SevenNet-l3i5 (machine-learned potential) run on ordered Mg0.25Cd0.25Zn0.5O in P1, ordered P1 structure with 47% unlike-atom pairs finished: volume = 13 Å3/atom
DFT-PBEsol run on Ti2NbTa2C5 in R3m, -1% [0001] uniaxial strain finished: mean lateral strain ε_lat = 0.241 %
SCAN run on Mn3Co3Ni4 in P4mm finished: total magnetic moment per atom = 1.9 μB per atom
DFT-PBE run on PrMn10Si2 in P4/nmm finished: heat of formation = -0.1 eV atom⁻¹
PBE+D3(BJ)-ATM+SOC run on Mo in Im-3m finished: volume = 15 Å3/atom [experimental value: volume = 15.57 Å³/atom (diffraction)]
DFT-r2SCAN run on YLuO3 in P3m1 finished: length of lattice vector a = 3.620 angstrom, lattice parameter c = 17.40 angstrom, density = 7.869 g cm⁻³, mean nearest-neighbour (NN) spacing = 2.247 angstrom, minimum first-shell coordination distance d_min of O = 2.167 angstrom, longest O bond length in the first coordination shell = 2.561 angstrom
DFT-PBEsol run on La2Pd2ZnSn in Pc, +2.4% biaxial strain in the (100) plane finished: density of electronic states g(E) within roughly 0.4 eV on either side of the Fermi level = 0.665 states/eV per atom, total energy per atom referenced to zero strain = 0.812 meV/atom, ⟨σ_∥⟩ (tension positive) = 0.197 GPa
DFT-PBE run on LiNi2Sn in Fm-3m finished: volume = 14 Å3/atom [experimental value: volume = 13.25 Å³/atom (diffraction)]
rigid-ion Morse (force field) run on MgZn3O4 in Pm finished: volume = 12 Å3/atom
SCAN run on ordered PbGe0.5Si0.5O4 in Pm (remark: doubtful: it includes the strain energy of another functional's geometry) finished: heat of formation = -1.5 eV atom⁻¹
DFT-PBEsol run on MgCo6Sn6 in P6/mmm finished: heat of formation = -0.1 eV atom⁻¹
MACE-MPA-0 (machine-learned potential) run on PbSi3C2Ge2 in Cm finished: heat of formation = 0.3 eV atom⁻¹